{"compound": "monoclinic Al5Ag3S9", "space_group": "P21", "method": "DFT-r2SCAN", "ε_∞ (r2SCAN)": 5.19}
{"compound": "tetragonal Ta5C4H", "space_group": "I4/m", "method": "DFT-r2SCAN", "net magnetic moment μ [μB per atom]": 0.00}
{"compound": "orthorhombic samarium metaphosphate", "space_group": "C2221", "method": "r2SCAN+rVV10", "formation energy per atom [eV per atom]": -2.76}
{"compound": "orthorhombic Cu2LiPS4", "space_group": "Pmn21", "method": "DD-RSH-CAM with spin-orbit coupling", "theoretical minimum direct energy gap less the fundamental gap with the dielectric-dependent range-separated hybrid DD-RSH-CAM [eV]": 0.07}
{"compound": "Zn9Ge8Ta2O30", "space_group": "R-3", "method": "DFT-r2SCAN", "density ρ [g cm⁻³]": 6.69, "decomposition energy ΔE_d (compound minus competing phases) [meV per atom]": 44, "energy of cohesion [eV per atom]": 4.88}
{"compound": "Cd2Ta2O7", "space_group": "Fd-3m", "method": "DFT-r2SCAN", "formation energy per atom [eV per atom]": -2.50}
{"compound": "triclinic barium bismuthate", "space_group": "P-1", "method": "DFT-PBEsol", "average volume per atom [A^3/atom]": 16.7, "measured": "BaBiO3 (C2/m): volume 16.42 Å³/atom (diffraction)"}
{"compound": "cubic VNb3", "space_group": "Fm-3m", "method": "r2SCAN+rVV10", "density ρ [g cm⁻³]": 8.03, "decomposition energy ΔE_d (compound minus competing phases) [meV per atom]": 60, "energy of cohesion [eV per atom]": 6.28, "total density of states (TDOS) at E_F [per eV per atom]": 0.92}